{"formula": "trigonal Au1 Cu1 Sn2", "sg": "P-3m1, #164", "case": "+3% (10-10) biaxial strain, out-of-plane dimension fixed", "xc": "revPBE+D3(BJ)", "DOS within ~0.2 eV of EF [states/eV per atom]": 0.342, "mean Fermi velocity ⟨vF⟩ [10⁵ m/s]": 10.96, "ΔE vs. the undeformed cell [meV atom⁻¹]": 21.40, "direction-averaged in-plane stress σip (positive for tension) [GPa]": 5.132}
{"formula": "hcp Co", "sg": "P63/mmc", "case": "+0.8% biaxial strain in the (0001) plane", "xc": "DFT (r2SCAN)", "DOS within ~0.2 eV of EF [states/eV per atom]": 0.772, "mean Fermi velocity ⟨vF⟩ [10⁵ m/s]": 3.599, "spin polarisation near the Fermi level [%]": -67.49, "largest on-site spin moment [μ_B]": 1.901, "ΔE vs. the undeformed cell [meV atom⁻¹]": 1.992, "direction-averaged in-plane stress σip (positive for tension) [GPa]": 3.852, "experiment": "unstrained Co (P63/mmc): ordered moment 1.71 μB (powder, for Co)"}
{"formula": "C54 titanium disilicide", "case": "+1.5% strain along the [100] axis, no transverse cell relaxation", "xc": "DFT (PBEsol)", "DOS within ~0.2 eV of EF [states/eV per atom]": 0.377}
{"formula": "δ-titanium nitride", "case": "+1.5% (001) biaxial strain, out-of-plane dimension fixed", "xc": "DFT (r2SCAN)", "DOS within ~0.2 eV of EF [states/eV per atom]": 0.430, "mean Fermi velocity ⟨vF⟩ [10⁵ m/s]": 6.996, "ΔE vs. the undeformed cell [meV atom⁻¹]": 8.946, "direction-averaged in-plane stress σip (positive for tension) [GPa]": 10.07}
{"formula": "orthorhombic Hf1 N2 Ti1", "sg": "Pmmn, #59", "xc": "DFT (PBEsol)", "DOS within ~0.2 eV of EF [states/eV per atom]": 0.374}
{"formula": "tetragonal Cd1 Cu2 O4 Pb1", "sg": "P4mm, #99", "xc": "r2SCAN+rVV10", "DOS within ~0.2 eV of EF [states/eV per atom]": 0.268}
{"formula": "Ga2Ta3", "sg": "P4/mbm", "case": "on the lattice of Be2Ta3", "xc": "DFT (PBEsol)", "DOS within ~0.2 eV of EF [states/eV per atom]": 0.283}
{"formula": "LuRu3B2", "sg": "P6/mmm", "case": "+3% biaxial strain in the (0001) plane", "xc": "DFT (PBEsol)", "DOS within ~0.2 eV of EF [states/eV per atom]": 0.655, "ΔE vs. the undeformed cell [meV atom⁻¹]": 30.25, "direction-averaged in-plane stress σip (positive for tension) [GPa]": 12.58}
{"formula": "trigonal Pt1 S6 Sn1 Ta1", "sg": "P3m1, #156", "case": "under an applied pressure of 1 GPa", "xc": "rev-vdW-DF2", "DOS within ~0.2 eV of EF [states/eV per atom]": 0.234}
{"formula": "CoAgAl2", "sg": "P4/mmm", "xc": "DFT (PBE)", "DOS within ~0.2 eV of EF [states/eV per atom]": 0.302, "mean Fermi velocity ⟨vF⟩ [10⁵ m/s]": 6.961, "spin polarisation near the Fermi level [%]": 13.67, "largest on-site spin moment [μ_B]": 0.593}
{"formula": "MnB2", "sg": "P6/mmm", "xc": "DFT (LDA)", "remark": "not the ground state", "DOS within ~0.2 eV of EF [states/eV per atom]": 0.339, "mean Fermi velocity ⟨vF⟩ [10⁵ m/s]": 4.632, "spin polarisation near the Fermi level [%]": -0.65, "largest on-site spin moment [μ_B]": 1.682, "experiment": "ordered moment 2.6 μB (for Mn, 77 K)"}
{"formula": "orthorhombic Ge1 V5 W3", "sg": "Fmm2, #42", "xc": "DFT (PBEsol)", "DOS within ~0.2 eV of EF [states/eV per atom]": 1.042}
{"formula": "hexagonal niobium disulfide", "sg": "P6_3/mmc, #194", "xc": "DFT (LDA)", "DOS within ~0.2 eV of EF [states/eV per atom]": 0.851}
{"formula": "orthorhombic Ni1 Ru2 Si6", "sg": "Immm, #71", "case": "keeping the Co2NiSi6 lattice", "xc": "optB88-vdW", "DOS within ~0.2 eV of EF [states/eV per atom]": 0.329}
{"formula": "PtPd3Ni2Si3", "sg": "Amm2", "case": "+1% uniaxial strain along [001]", "xc": "optB88-vdW", "DOS within ~0.2 eV of EF [states/eV per atom]": 0.212}
{"formula": "tetragonal N2 Ta1 V1", "sg": "P4/mmm, #123", "case": "keeping the TaNbN2 lattice", "xc": "DFT (LDA)", "remark": "doubtful", "DOS within ~0.2 eV of EF [states/eV per atom]": 0.811}